Zn16NbSi15O48 in P1 was studied in r²SCAN (remark: the magnetic order is undecided), where its maximum atomic magnetic moment μ_max equals 0.30 Bohr magnetons, its magnetization equals 0.01 T and its energy gain of the FM state over the most stable alternative spin configuration equals 0.0 meV per magnetic atom.
Within r²SCAN, the (111) surface of Pd3Se4 in Fd-3m (slab: large) is found to have an E_ads(O) from r2SCAN of 1.91 eV.
Within r2SCAN+rVV10, Cd4 Ge1 Se6 in Cc is found to have a net spin moment of 0.00 μ_B/atom.
Sr3Ir2O9 in R-3c was studied in r²SCAN, where its incompressibility equals 91 GPa.
Co2 Sc1 Zr3 in Cmme was studied in r²SCAN, where its net spin moment equals 0.00 μ_B/atom.
Within r²SCAN, a neutral Ni vacancy in Ni2ZrAl in Fm-3m is found to have a ΔM_tot per vacancy of 0.00 Bohr magnetons.
Hg7 Nd2 in P3̄m1 was studied in r²SCAN, where its E_f equals -0.38 eV atom⁻¹.
Within r²SCAN, the (201) face of Co1 Si1 Zr1 in Pnma is found to have a work function φ of 3.89 eV.
Within RPBE, the (11-21) surface of Ta2N in P-31m is found to have a H adsorption energy (RPBE) of -1.06 eV.
Hf2 S3 Se3 in Pm was studied in r2SCAN+rVV10, where its calculated direct gap Eg^dir equals 0.86 eV.
Ba3 O6 Y2 in I4/mmm was studied in HSE06 with spin-orbit coupling where it matters, at 300 K, where its conduction-band DOS effective mass from HSE06 equals 2.26 m₀.
Within r²SCAN, La2 O1 Y2 in P4/mmm is found to have an elongation ratio of the Wulff shape of 1.1, a Wulff shape flatness of 1, a Wulff area ratio A_{hkl}/A_total for the dominant form of 39 %, an average surface energy of the equilibrium crystal shape of 0.74 J/m², a formation energy of a 5-nanometer particle of -0.998 eV atom⁻¹ and a Wadell sphericity of the Wulff polyhedron of 0.95.
Within HSE, Rb2BaTa2O7 in I4/mmm is found to have a calculated band gap of 3.59 eV.
Within HSE, Li3BaMnN3 in R-3 is found to have a calculated direct gap Eg^dir of 2.28 eV.
Within r2SCAN+rVV10, Al2AsP in P-4m2 is found to have an incompressibility of 85 GPa.
Within r²SCAN, the (0001) face of Bi1 Pb4 in R3̄m (remark: on the second side of (0001), nearest to Pb) is found to have a final-state energy for H₂ dissociation onto adjacent sites (r2SCAN) of 1.29 eV.
Within r²SCAN, Ag1 Li3 Zn1 in R3m is found to have a volume of 15.7 Å³ per atom.
BiScO4 in P2/c was studied in r2SCAN+rVV10, where its electron DOS mass equals 0.44 m₀, its hole density-of-states effective mass equals 5.57 m₀, its smallest vertical gap to the next band up among states near the conduction band edge equals 1.43 eV, its effective electron mass mn* in the direction of lowest mass equals 0.36 m₀, its m*e along the heaviest axis equals 0.78 m₀ and its energy separation between the CBM and the opposite-spin conduction band edge equals 0.00 eV.
Within r²SCAN, Al8 Fe4 Ho1 in I4/mmm is found to have a shear modulus of elasticity of 90 GPa and an elastic modulus of 216 GPa.
Within r²SCAN, Al1 Fe1 Sc1 in Amm2 is found to have an incompressibility of 103 GPa.
Ba1 F4 Pd1 in I4/mcm was studied in r²SCAN, where its E_f equals -2.82 eV atom⁻¹.
Within spin-polarised G₀W₀@r2SCAN, Nb1 O4 Si1 in I4₁/amd (start: r²SCAN) is found to have a G0W0 quasiparticle energy of the lowest unoccupied d level measured from EC (r2SCAN start) of 0.00 eV.
Within r²SCAN, the oxygen interstitial in Hf5 N5 Zr1 in C2/m is found to have a ΔM_tot of the cell on adding one O atom of 0.00 Bohr magnetons.
Mg4 Si4 Sr3 in Immm was studied in r²SCAN, where its net spin moment equals 0.00 μ_B/atom.
Within HSEsol, Ag8 In8 N1 Te15 in C2 is found to have an E_f of -0.27 eV atom⁻¹.
Within r²SCAN, a neutral oxygen vacancy defect in O4 Ta1 V1 in I4₁md (at the O-rich extreme) is found to have a formation energy E_f of 5.99 eV.
The (110) face of Cd1 Mg2 Se2 Te1 in Cmc2₁ was studied in r²SCAN, where its non-dissociative H₂ adsorption energy with the r2SCAN functional equals -0.10 eV.
N3 Ta1 Y1 in P2₁/c was studied in r²SCAN, where its lowest antisite pair formation energy equals 2.69 eV.
In the lab, LiGaTe2 (I-42d) shows a band gap of 2.31 eV (chalcopyrite). Within G0W0 with spin-orbit coupling, chalcopyrite lithium gallium telluride in I4̄2d is found to have a calculated band gap of 2.71 eV.
Experimentally, Ca3WO6 (P21/c) has a band gap of 3.6 eV (powder, diffuse reflectance). double perovskite tricalcium tungstate was studied in HSE, where its calculated band gap equals 4.76 eV.
Within r²SCAN, Ca2MgMoO6 in P21/c is found to have an incompressibility of 149 GPa.
Within r²SCAN, As1 Ge32 Se31 in Pm3̄m is found to have a net spin moment of 0.00 μ_B/atom.